Task: estimate the MACE-MPA-0 (machine-learned potential) result for Nb2IrCo (P4/mmm, no. 123).
Answer: V/N 15.3 Å³ per atom

Q: What does PBE give for Pb3STe2 (I4/mmm, no. 139) (-1.6% (001) biaxial strain)?
A: The V/N is 31.9 Å³ per atom.

Q: What does PET-OMat-S (machine-learned potential) give for ZnTiCO (R3m)?
A: The V/N is 12.7 Å³ per atom.

Task: estimate the PBE+D3 result for In2GaN3 (Cm, no. 8).
Answer: V/N 14.6 Å³ per atom

In the lab, InVO4 (Cmcm) shows a volume of 13.53 Å³/atom (diffraction).
Task: estimate the PET-OMat-S (machine-learned potential) result for indium orthovanadate (Cmmm, no. 65).
Answer: V/N 11.8 Å³ per atom

Task: estimate the PBE+D3(BJ) result for GaB3N2P2 (Cm, no. 8).
Answer: V/N 12.0 Å³ per atom

Task: estimate the PET-OMAD-S (machine-learned potential) result for Ba2HfZrP4 (P4mm) (+2% biaxial strain in the (001) plane).
Answer: V/N 28.3 Å³ per atom

Task: estimate the revPBE result for PbSrTi2O6 (P4/mmm, no. 123) (under an applied pressure of 20 GPa).
Answer: V/N 11.4 Å³ per atom